CuAl₂Mo [Pmmm]
functional: PET-OMat-S (machine-learned potential)
volume: 14 Å³/atom

Cd₂PbS₃ [Imm2], uniaxial strain ∥ [001]: +4.5%, transverse dimensions constant
functional: r2SCAN meta-GGA
remark: without LO-TO splitting
maximum zone-center phonon frequency (no LO-TO splitting): 269 cm^-1

AlGa₂As₃ [P3m1], in the Ga₂AlP₃ lattice
functional: r2SCAN meta-GGA
mean nearest-neighbour (NN) spacing: 2.361 Å
avg. NN distance at the As site (4 neighbors): 2.363 Å

A15 V3Sb [Pm-3n]
functional: AM05
minimum optical phonon frequency ω_min at the Γ point (imaginary modes negative): 109.8 cm^-1

ordered Hf₀.₅Zr₀.₅Li [P4mm]
functional: MACE-MPA-0 (machine-learned potential)
remark: without LO-TO splitting
maximum zone-center phonon frequency (no LO-TO splitting): 304 cm^-1

Ir₂MoTi₃ [Cmmm]
functional: mBEEF
volume: 15 Å³/atom

Sr₄NBiO [I4mm]
functional: DD-r²SCANH
calculated bandgap: 1.3 eV

Heusler AlCo₂Ta, [110] axis strained uniaxially by -2.25%
functional: r2SCAN meta-GGA
D(E) averaged from about 0.2 eV below to about 0.2 eV above EF: 0.206 states/eV per atom
mean Fermi speed: 4.885 10⁵ m/s
spin polarisation near the Fermi level: 100 %
highest spin moment of any atom: 1.162 μB
E_strained − E_unstrained: 6.550 meV/atom
uniaxial normal stress (compression negative): -7.190 GPa
expt.: unstrained AlCo2Ta (Fm-3m): ordered moment = 0.75 μB (for Co)

Zn₂PbSrO₂S₂ [P3m1]
functional: rVV10
formation energy per atom: -1.5 eV per atom

CuYSi [Cmcm]
functional: GGA-PBEsol
D(E) averaged from about 0.4 eV below to about 0.4 eV above EF: 0.446 states/eV per atom

GaAuO₂ [R-3m], under 15 GPa
functional: GGA-PBEsol
volume: 11 Å³/atom

ordered Sn₀.₁₂₅Ge₀.₆₂₅Si₀.₂₅ [R3m]
functional: r²SCAN+SOC
formation energy per atom: 0.1 eV per atom

ZrSi2-type HfGe₂
functional: MACE-MPA-0 (machine-learned potential)
remark: without LO-TO splitting
maximum zone-center phonon frequency (no LO-TO splitting): 216 cm^-1

zinc-blende MgSe [F-43m], -1.6% biaxial strain in the (001) plane
functional: DD-r²SCANH
calculated lowest direct bandgap: 4.482 eV
expt.: unstrained MgSe (zinc blende, F-43m): band gap = 4.05 eV (300 K)

InScLuMg [F-43m], in the MgLaScIn lattice
functional: SG4
calculated bandgap: 0.0 eV

MoPd3 [Pmmn]
functional: optPBE-vdW
D(E) averaged from about 0.2 eV below to about 0.2 eV above EF: 0.786 states/eV per atom